KZrF5 (P-1): theory against experiment

Volume. Calculations give 13.66 Å³/atom with DFT (r2SCAN) and 13.96 Å³/atom with PBE0. In the lab it is 13.64 Å³/atom (293 K, diffraction).